When α-CaF$_2$ is calculated with r2SCAN, the highest Γ-point phonon frequency including LO-TO splitting is 471 1/cm and the wavenumber of the LO mode at the zone centre is 471 1/cm. Experiment gives it a zone-centre LO phonon of 482 cm⁻¹ (cubic, 298 K). When antifluorite Mg$_2$Ge (Fm-3m) is calculated with PBE, the average volume per atom is 22.0 Å³ per atom. We ran r2SCAN on alpha-MnSO$_4$ and found that its lattice constant a is 5.289 Å, its length of lattice vector b is 8.065 Å and its lattice constant c is 6.779 Å. Measurements on MnSO4 (Cmcm) find a = 5.267, b = 8.046, c = 6.848 Å (diffraction, on the paper's own axes). We ran optB86b-vdW on UO2 (Fm-3m) and found that its bulk elastic modulus is 212 GPa. In experiments on UO2 (Fm-3m), the bulk modulus is 207 GPa (energy-dispersive high-pressure XRD). When MnBaF$_4$ (Cmc2$_1$) is calculated with BLYP, the formation energy from the elements is -3.26 eV per atom. When C15 Co$_2$Ta is calculated with r²SCAN+D3, the spin magnetic moment of Co is 1.50 μB. When KCN (Pmmn) is calculated with vdW-DF2, the bulk elastic modulus is 18 GPa. When KCN (NaCl type, Fm-3m) is measured, the bulk modulus is 14.3 GPa. When trirutile Ta$_2$NiO$_6$ (DFT+U geometry obtained with the r2SCAN functional) is calculated with LAK, the calculated band gap is 3.14 eV. When rock-salt EuSe is calculated with vdW-DF2, the zone-center TO phonon frequency is 118 1/cm. In the lab, EuSe (Fm-3m) shows a zone-centre TO phonon of 127 cm⁻¹ (face centered cubic). When orthorhombic Bi$_2$S$_3$ (after r2SCAN+rVV10 structural relaxation) is calculated with G0W0 from PBE, the calculated min. direct gap is 1.88 eV. Measurements on Bi2S3 (Pnma) find a smallest direct gap of 1.7 eV (electrodeposited film). We ran PBE0 on Pb$_2$O$_3$ (P2$_1$/c) and found that its average volume per atom is 15.6 Å³ per atom. Experiment gives it a volume of 15.28 Å³/atom (diffraction). We ran rVV10 on PbBrF (P4/nmm) and found that its lattice constant a is 4.232 Å and its lattice constant c is 7.658 Å. Experimentally, PbBrF (P4/nmm) has a = 4.188, c = 7.605 Å (tetragonal). When pyrochlore Hf$_2$La$_2$O$_7$ is calculated with revPBE (remark: the highest of several), the wavenumber of the LO mode at the zone centre is 610 1/cm. We ran BLYP on dolomite (CaMgC$_2$O$_6$) and found that its bulk elastic modulus is 84 GPa. Measurements on it find a bulk modulus of 95 GPa (dolomite). We ran PBE on GaTb$_4$SbS$_9$ (Aea2) and found that its lattice constant a is 13.585 Å, its length of lattice vector b is 13.923 Å and its lattice constant c is 14.250 Å. Experiment gives it a = 13.53, b = 13.85, c = 14.05 Å (293 K, diffraction, on the paper's own axes). When FePb$_4$Sb$_6$S$_{14}$ (P2$_1$/c) is calculated with BLYP (remark: it relaxed far from the starting structure), the spin magnetic moment of Fe is 3.26 μB. When natalyite (VNaSi$_2$O$_6$) is calculated with RPBE, the bulk elastic modulus is 106 GPa. As measured, it has a bulk modulus of 114.7 GPa (single crystal, single-crystal XRD in diamond-anvil cell to 11 GPa). When chalcopyrite CdGeAs$_2$ is calculated with LAK, the c$_{33}$ is 73.0 GPa, the c$_{44}$ is 39.6 GPa and the c$_{66}$ is 35.7 GPa. Experiment gives it a C33 of 86.6 GPa (single crystal), a C44 of 43.2 GPa (single crystal) and a C66 of 42.3 GPa (single crystal). We ran r²SCAN0 on GaN and found that its static ε$_r$ is 9.2. Experiment gives it a static permittivity of 9 (wurtzite). When HgF (I4/mmm) (after r2SCAN+rVV10 structural relaxation) is calculated with RPA, the cohesive energy E$_{coh}$ is 1.82 eV per atom. When EuB6 (Pm-3m) is calculated with PBE0, the c$_{33}$ is 446 GPa, the c$_{44}$ is 75.0 GPa and the c$_{66}$ is 75.0 GPa. In experiments on EuB6 (Pm-3m), the C44 is 60 GPa (single crystal, 200 K, ultrasonic). We ran BLYP on B1 KF and found that its high-frequency dielectric constant is 1.93. When it is measured, the electronic permittivity is 1.85. We ran revPBE+D3 on alpha-MnAs (P6$_3$/mmc) and found that its average volume per atom is 14.8 Å³ per atom. When MnAs (Pnma) is measured, the volume is 16.73 Å³/atom (diffraction). We ran LAK on B2 YMg (Pm-3m) and found that its average volume per atom is 28.4 Å³ per atom. When it is measured, the volume is 27.37 Å³/atom (diffraction). When CsCl-type AuCs (Pm-3m) is calculated with HSE06, corrected for spin-orbit coupling, the formation energy from the elements is -0.20 eV per atom. We ran r²SCAN+D4 on GdCd4O(BO3)3 (Cm) and found that its lattice constant a is 7.913 Å, its length of lattice vector b is 15.659 Å, its lattice constant c is 3.518 Å and its β angle is 100.04 °. We ran PBE on Y$_2$C electride (R-3m) and found that its magnetic moment per atom is 0.13 μB/atom. We ran r²SCAN+rVV10 on Ni3V2O8 (Cmce) and found that its isotropic modulus of rigidity is 72.5 GPa, its effective isotropic Young modulus Y is 187 GPa, its isotropic Poisson's ratio is 0.292, its c$_{11}$ is 240 GPa, its c$_{12}$ is 103 GPa and its c$_{13}$ is 98.7 GPa. We ran PBE0 on Ti$_6$Na$_2$O$_{13}$ (C2/m) and found that its lattice constant a is 15.115 Å, its length of lattice vector b is 3.719 Å, its lattice constant c is 9.166 Å and its β angle is 99.13 °. We ran rev-vdW-DF2 on Nb3Ir (Pm-3n) and found that its average volume per atom is 17.0 Å³ per atom. As measured, it has a volume of 16.89 Å³/atom (diffraction). We ran vdW-DF-cx on Al$_2$Y (Fd-3m) and found that its lattice constant a is 7.830 Å. Measurements on Al2Y (Fd-3m) find a = 7.863 Å (powder XRD). When MoSi2-type Al$_2$Os is calculated with PET-OMat (a learned potential that was trained on PBE), at its own relaxed structure and not DFT's, the average volume per atom is 14.1 Å³ per atom.